First-principles data

With DFT (PBEsol), we obtain for Cl6 Cs1 Cu2 Li1 (space group I-4m2, tetragonal) (P = 1.5 GPa) a mean atomic volume of 21 Å³ per atom.
In experiments on unstrained Co1 O2 Pt1 (delafossite 3R, R-3m), the band gap is 0 eV (metallic, no gap). With DFT (PBEsol), we obtain for Co1 O2 Pt1 (space group R-3m, rhombohedral) (+1% uniaxial deformation along [0001]) a calculated Eg of 0.0 eV.
Calculations on Ti (space group I4/mmm) with DFT (PBEsol) yield a DOS within ~0.4 eV of EF of 1.902 states/eV per atom and an energy relative to the P6/mmm phase of 103.1 meV per atom.
With r2SCAN+D3(BJ), we obtain for cubic CsCdCl₃ (ε_biax = -3% in the (001) plane) a strain energy per atom of 14.91 meV per atom and a ⟨σ∥⟩ (tension positive) of -2.773 GPa.